GW (G0W0@PBE) gives tetragonal BiOCl in P4/nmm (at 6 GPa) a calculated band gap of 3.64 eV. When BiOCl (matlockite (PbFCl type), P4/nmm) at ambient pressure is measured, the band gap is 3.46 eV (single crystal, indirect).
PBE0 predicts that cubic BaZrO3 in Pm-3m (-1.5% biaxial strain in the (001) plane) has a calculated smallest direct gap of 5.695 eV. Experimentally, unstrained BaZrO3 (cubic perovskite, Pm-3m) has a smallest direct gap of 4.86 eV (UV-visible transmittance).
RPBE predicts that hexagonal Be5Sc in P6/mmm (-1% biaxial strain parallel to (0001)) has a density of states within about 0.2 eV of the Fermi level of 0.277 states/eV per atom.
rev-vdW-DF2 predicts that trigonal ScGe2SbTe5 in P3m1 has an electron effective mass of 0.41 electron masses.
PBE predicts that tetragonal BiTaSe4 in I41/a has a formation energy of -0.34 eV per atom.
PET-OMat-S (machine-learned potential) predicts that rhombohedral Ti2NbRu4Al in R-3m (ε_biax = +1.6% in the (11-20) plane, all other strains zero) has an energy relative to the unstrained cell of 11.10 meV/atom and a mean in-plane stress, positive in tension of 7.222 GPa.
PBE predicts that cubic Cu2AuAl in Fm-3m (at 5 GPa) has a density of states within about 0.2 eV of the Fermi level of 0.261 states/eV per atom and a mean Fermi velocity of 12.41 10⁵ m/s.
LDA gives trigonal SrNbAsS6 in P312 a formation energy of -0.83 eV per atom.
HSE06@PBE predicts that trigonal In3GaSe2S2 in P3m1 (-3% biaxial strain parallel to (0001)) has a calculated band gap of 1.83 eV.
LDA predicts that InP2N3 in P6/mmm has a density of states within about 0.4 eV of the Fermi level of 0.214 states/eV per atom.
PBE gives orthorhombic ZrAl2Sn in Pmm2 a lattice constant a of 3.074 Å, a lattice constant b of 5.080 Å, a lattice constant c of 5.177 Å, a density of 5.421 g/cm³ and a mean distance to the nearest neighbour of 2.969 Å.
MACE-MPA-0 (machine-learned potential) gives rhombohedral Mo3Fe3In2 in R-3m (remark: without LO-TO splitting) a highest zone-center phonon of 224 cm⁻¹.
r2SCAN gives GaAs a Poisson's ratio (Hill average) of 0.231, a Vickers hardness (empirical estimate) of 7.194 GPa, a longitudinal speed of sound in a polycrystal of 5.077 km/s, a transverse speed of sound in a polycrystal of 3.005 km/s and an elastic Debye temperature of 349.7 K. Measurements on GaAs (F-43m) find a Poisson's ratio of 0.29 (sphalerite), a Knoop hardness of 750 kgf/mm² (50 g load), a longitudinal speed of sound of 5.24 km/s, a transverse speed of sound of 3.35 km/s (single crystal, 300 K, piezoelectrically active shear mode) and a Debye temperature of 344 K (zincblende, 300 K).
r2SCAN predicts that cubic LaFeAl2O6 in Fm-3m (remark: not the ground state; doubtful: it includes the strain energy of another functional's geometry) has a formation energy of -2.73 eV per atom.
GFN1-xTB (tight binding) predicts that trigonal In2GaP3 in P3m1 (+1.5% biaxial strain parallel to (0001)) has an energy relative to the unstrained cell of 4.337 meV/atom and a mean in-plane stress, positive in tension of 1.831 GPa.
PBE gives monoclinic ordered In0.75Al0.25As in Cm (-1.5% biaxial strain parallel to (001)) an energy relative to the unstrained cell of 3.578 meV/atom and a mean in-plane stress, positive in tension of -1.404 GPa.
PBE+U predicts that rhombohedral Co2Mn3SbO8 in R-3m has a volume of 12.1 Å³ per atom.
MACE-MPA-0 (machine-learned potential) gives tetragonal Sr2RuGeO6 in I4/m an elastic constant C11 of 252.5 GPa, an elastic constant C12 of 86.69 GPa, an elastic constant C13 of 116.4 GPa, an elastic constant C33 of 225.1 GPa and an elastic constant C44 of -57.13 GPa.
SevenNet-l3i5 (machine-learned potential) predicts that monoclinic W2MoGe3Si3 in Cm (+1.5% biaxial strain parallel to (001)) has an energy relative to the unstrained cell of 6.888 meV/atom and a mean in-plane stress, positive in tension of 4.907 GPa.
PBE predicts that antiperovskite Mn3GaC in Pm-3m (no spin) has a lattice constant a of 3.781 Å, a density of 7.574 g/cm³ and a mean distance to the nearest neighbour of 2.047 Å. When Mn3GaC (Pm-3m) is measured, a = 3.891 Å (polycrystal, X-ray diffraction).
LDA predicts that tetragonal Y3InN4 in I4/mmm has an electron effective mass of 0.26 electron masses.
PBE gives trigonal HfZr2N3 in P-3m1 ([0001] axis strained by +2.25%, remaining dimensions unchanged) a density of states within about 0.2 eV of the Fermi level of 0.328 states/eV per atom, an energy relative to the unstrained cell of 7.301 meV/atom and a uniaxial stress, positive in tension of 8.797 GPa.
Stillinger-Weber (force field) predicts that orthorhombic Zn3HgSTe3 in Pmm2 has a bulk modulus of 58 GPa.
LDA gives cubic NaTlCl3 in Fm-3m a formation energy of -1.23 eV per atom.
vdW-DF-C09 predicts that rhombohedral Li2TaSbO6 in R-3 has a hole mass (harmonic mean over directions) of 2.109 m_e.
PBE gives cubic Li4NiF7 in F-43m a formation energy of -2.48 eV per atom.
r2SCAN predicts that tetragonal MoPO5 in P4/n has a largest spin moment on one atom of 0.873 μB.
PBEsol gives monoclinic LaLuO3 in P21/m a volume of 14.0 Å³ per atom.
r2SCAN gives orthorhombic Sr2PdO3 in Immm (-1% axial strain in the [001] direction) a lattice constant a of 3.552 Å, a lattice constant b of 4.011 Å, a lattice constant c of 12.70 Å, a density of 6.053 g/cm³, a mean distance to the nearest neighbour of 2.162 Å and a shortest distance from O to its first shell of neighbours of 2.005 Å. Measurements on Sr2PdO3 (orthorhombic Sr2CuO3 type, Immm) find a = 3.978, b = 3.531, c = 12.824 Å (295 K, powder XRD, on the paper's own axes). Measurements on unstrained Sr2PdO3 (Immm) find a density of 6.06 g/cm³ (X-ray density, X-ray powder diffraction).
PBE predicts that HfZrO4 in P21/c (remark: doubtful: it includes the strain energy of another functional's geometry) has an energy relative to the I-4m2 structure of 23.92 meV/atom.
r2SCAN predicts that rhombohedral MgNiO2 in R-3m (remark: without LO-TO splitting) has a highest zone-center phonon of 567 cm⁻¹.
PBEsol gives rhombohedral Ti5C2N3 in R-3m a formation energy of -1.57 eV per atom.